Calculated properties

At the PET-MAD-S 1.6 (machine-learned potential) level, W$_{6}$Mo (C2/m) shows a lowest optical phonon frequency at Γ (imaginary shown as negative) of 88.33 1/cm.

At the LDA level, a thin film exposing the (001) face of Ti$_{3}$O$_{5}$ (t ≈ 10 Å, outermost Ti atoms replaced with W) shows a work function φ of 4.76 eV.

At the SevenNet-l3i5 (machine-learned potential) level, Bi substituting for Si (site 1 of 2) in IrPtSi2 (Pmn21) (1 in 16) shows a ΔE$_{sub}$ of 2.13 eV.

According to HSE06@PBE, a two-dimensional crystal of alpha-SnS (Pnma) (1L) has a calculated energy band gap of 2.08 eV. In experiments on SnS (Pnma), the optical gap is 1.81 eV (film, 2 layers, 0.8 nm, optical absorbance).

At the PBE+D3(BJ) level, a neutral P vacancy (site 1 of 5) in GaB$_{4}$P$_{5}$ (Cm) (30-atom simulation cell) (remark: doubtful) shows a cell spin magnetic moment of 0.996 μB.

According to PET-MAD-S 1.6 (machine-learned potential), GeO2 (P63/mmc) has an average volume per atom of 20.6 Å³/atom. When GeO2 (P42/mnm) is measured, the volume is 9.20 Å³/atom (diffraction).

At the PBE+D3(BJ) level, BiSb$_{3}$Se$_{2}$Te$_{4}$ (Cm) shows a cell parameter a of 7.322 angstrom, a lattice parameter b of 4.226 angstrom and a c of 19.60 angstrom.

At the PBE level, HfZr$_{2}$CN$_{2}$ (Fmm2) shows an average volume per atom of 12.3 Å³/atom.

According to HSE06, a two-dimensional crystal of Sb$_{2}$SeTe$_{2}$ (R$\bar{3}$m) (1L) (remark: doubtful) has an E$_{vac}$ − E$_{CBM}$ of 3.96 eV.

At the PBEsol level, Al substituting for Si (site 3 of 3) in Si5C3Ge2 (C2) (20% Al) shows a cell parameter a of 10.22 angstrom, a lattice parameter b of 4.851 angstrom, a c of 7.731 angstrom, a mean distance between the dopant and its 2 nearest neighbours of 2.076 angstrom and a per-atom volume change ΔV/V$_{0}$ of 0.049 %.

According to r²SCAN, a neutral H interstitial in wurtzite AlAs (P6$_{3}$mc) (supercell of 36 atoms, under aluminum-rich conditions) (remark: doubtful: it includes the strain energy of another functional's geometry) has a ΔE$_{f}$ of 2.07 eV.

At the LDA level, Cs$_{2}$CdHgCl$_{6}$ (Fm$\bar{3}$m) shows an electron effective mass m* of 0.19 m_e.

At the r²SCAN level, a (10$\bar{1}$0)-oriented In$_{5}$GaN$_{6}$ surface (P31m) (d$_{slab}$ = 15.6 Å) shows an E$_{vac}$ − E$_{VBM}$ of 5.34 eV.

According to PBEsol, a N substitutional on O (next to 1 Ti and 2 V) in HfTiV$_{2}$O$_{8}$ (Immm) (12.5% N-doped) has a N(E) within ~0.4 eV of E$_{F}$ of 0.254 states/eV per atom, a spin polarisation near the Fermi level of 73.15 %, a cell spin magnetic moment of 1 μB and a maximum site-projected spin moment of 0.761 μB.

At the MACE-MPA-0 (machine-learned potential) level, InAl$_{2}$GaAs$_{3}$Sb (Cm) shows a longitudinal wave speed c$_{L}$ in a polycrystal of 4.539 km/s, a S-wave velocity of the polycrystalline material of 2.421 km/s and a Debye temperature (elastic) of 270.3 K.

At the PBEsol level, Sb substituting for Ge in MgGeN2 (P3m1) (under +2% of biaxial strain in the (0001) plane (on the ordered crystal's own axes), 1 in 9) shows a cell parameter a of 3.273 angstrom, a c of 5.351 angstrom, an average nearest-neighbor distance at the doped site of 1.938 angstrom and a per-atom volume change ΔV/V$_{0}$ of 0.655 %.

At the PBEsol level, SiSn (F-43m) shows an average volume per atom of 26.9 Å³/atom.

At the r²SCAN level, a (1 0 0)-oriented FePtPd$_{2}$Ni$_{2}$ surface (C2) (d$_{slab}$ = 6.5 Å) shows a N(E) within ~0.2 eV of E$_{F}$ of 0.867 states/eV per atom, a spin polarisation near the Fermi level of -60.76 % and a maximum site-projected spin moment of 3.374 μB.

At the PBEsol level, a thin film exposing the (100) face of LaCuAl$_{3}$ (thickness: approx. 8 Å) shows a N(E) within ~0.2 eV of E$_{F}$ of 0.631 states/eV per atom.

According to WC, CdCl2-type CoCl2 (R-3m) has a maximum site-projected spin moment of 2.444 μB. As measured, it has an ordered moment of 3.1 μB (rhombohedral, for Co, neutron diffraction).

According to PBE+D3(BJ), a two-dimensional crystal of Sb$_{4}$S$_{3}$Se$_{3}$ (P2/m) (1L) has a calculated energy band gap of 0.56 eV. In experiments on Sb4S3Se3 (alloy, Pnma), the band gap is 1.33 eV (nanostructure, optical absorption).

At the RPBE level, a (11$\bar{2}$0)-oriented CoPdNi surface (P3m1) (d$_{slab}$ = 5.2 Å) shows a N(E) within ~0.2 eV of E$_{F}$ of 1.163 states/eV per atom, a spin polarisation near the Fermi level of -78.39 % and a maximum site-projected spin moment of 2.032 μB.

According to r²SCAN, a S substitutional on N (site 2 of 2) in Zr$_{4}$CN$_{3}$ (C2/m) (16.7% S-doped) (remark: doubtful: the average over energy may be far from the value at the Fermi level itself, and can even change the other way) has a N(E) within ~0.4 eV of E$_{F}$ of 0.273 states/eV per atom.

At the PBE level, Ni (Fm-3m) shows a DOS at E$_{F}$ of 1.621 states/eV per atom, a mean Fermi velocity ⟨v$_{F}$⟩ of 2.967 10⁵ m/s, a spin polarisation near the Fermi level of -80.25 % and a maximum site-projected spin moment of 0.645 μB. Experiment gives Ni (Fm-3m) an ordered moment of 0.62 μB (for Ni, neutron scattering).

According to PBEsol, a (1 1 1)-oriented NiSi$_{2}$ surface (Fm$\bar{3}$m) (d$_{slab}$ = 15.6 Å) has a surface energy per unit area of 1.23 J/m².

At the PBE level, V4Co4Sn3Si (P-43m) shows a mass per unit volume of 7.343 g/cm^3, an average nearest-neighbor distance of 2.438 angstrom, a cell parameter a of 5.711 angstrom, a mean interatomic distance between silicon and its 4 nearest neighbouring atoms of 2.365 angstrom and a mean interatomic distance between tin and its 4 nearest neighbouring atoms of 2.511 angstrom.

At the r²SCAN level, a (1 1 0)-oriented Na$_{2}$CdPb surface (F$\bar{4}$3m) (d$_{slab}$ = 5.3 Å) shows a work function φ of 2.74 eV.

At the PBE level, a (11$\bar{2}$0)-oriented CdZnNBr surface (R3m) (d$_{slab}$ = 5.2 Å) shows an average nearest-neighbor distance of 2.107 angstrom, a film thickness (nucleus to nucleus) of 8.359 angstrom and a closest atom–atom distance of 1.886 angstrom.

At the r²SCAN+rVV10 level, the (11-20) surface of hexagonal AsBr2Pb2Rb (P-6m2, no. 187) (d_slab = 8.6 Å) shows an E$_{vac}$ − E$_{CBM}$ of 3.19 eV.

At the PET-OMat-S (machine-learned potential) level, Cs$_{2}$SnBr$_{2}$I$_{4}$ (Imm2) (remark: without LO-TO splitting) shows an ω$_{max}$(Γ) of 175 1/cm.

According to rSCAN, BiSbSeTe$_{2}$ (R3m) has a calculated HOMO-LUMO gap of 0.196 eV.

At the PBEsol level, the (0 0 1) surface of lautite (CuAsS) (Pnma) (d$_{slab}$ = 10.7 Å) shows an average nearest-neighbor distance of 2.214 angstrom, a film thickness (nucleus to nucleus) of 9.742 angstrom and a closest atom–atom distance of 2.124 angstrom.